Computed values

## SiN₂ in Pa3̄
r2SCAN, Reuss's bound at 300 K results
Reuss bulk modulus at 300 K by r2SCAN: 339.1 GPa
experimental value: bulk modulus 354 GPa

## V₂Cr₄Ga₃N₃ in Cmcm, element: N, hole: whole
r2SCAN, with a whole hole results
cross-section at the first peak of the N K edge with a whole hole: 2.096 Mb

## LiNbMoB₆ in P6̄m2
DFT (r2SCAN) results
energy of formation: -0.5 eV per atom

## MgNiSi₂O₆ in P2₁/c
r2SCAN+U results
net moment: 0.0 μB per atom

## BiAsS₃ in Pmc2₁
r2SCAN+rVV10 results
density: 5.32 g/cm³
cohesive energy: 3.22 eV/atom

## bismuth triselenide (Bi₂Se₃) in P2₁/m
r2SCAN+rVV10 results
density: 7.12 g/cm³
energy above competing phases: 13 meV/atom
cohesive energy: 3.07 eV/atom
experimental value: Bi2Se3 (R-3m): density 7.51 g/cm³ (298 K), cohesive energy 2.62 eV per atom (heats of formation)

## vanadium(IV) oxide (VO₂) in I4̄
r2SCAN+U results
largest atomic moment: 1.23 μB
magnetisation: 0.17 T
lead of parallel spins over the best other order: 9.9 meV per magnetic atom

## Fe₃Mo₂O₉ in P2₁
r2SCAN+U results
volume: 12 Å³ per atom

## Sc₄ZrN₂ in Imm2
DFT (r2SCAN) results
largest atomic moment: 0.50 μB
magnetisation: 0.11 T
size of the spin polarisation at Fermi level: 9 %
lead of parallel spins over the best other order: 7.9 meV per magnetic atom

## MoAgAsS (112̄0) in P3m1
r2SCAN+rVV10 results
surface energy: 1.6 J/m²

## Sc₂V₆Ru₁₆ZnGe₃Sb₄ in R3̄m
DFT (r2SCAN) results
density: 10.00 g/cm³
energy above competing phases: 51 meV/atom
cohesive energy: 5.40 eV/atom

## perovskite calcium manganate (121) in Pnma
DFT (r2SCAN) results
ionization potential: 6.4 eV

## Ni₂Fe₂O₃(SeO₃)₂ in P321
r2SCAN+U+rVV10 results
energy of formation: -1.2 eV per atom

## La₅V₂O₁₂ in C2
r2SCAN+DMFT at 600 K, paramagnetic results
largest instantaneous local moment along one axis by DMFT: 1.57 μB
paramagnet's largest lasting local moment along one axis by DMFT: 0.97 μB

## MnCoAl in P42/mnm
DFT (r2SCAN) results
volume: 13 Å³ per atom

## CuGa2O4 in Imma
r2SCAN+U results
remark: with a gain too small to trust
twist of the spin spiral: 163 ° per nm
period of the spin spiral: 22 Å
angle from collinear of the spiral's nearest spins that turn: 47 °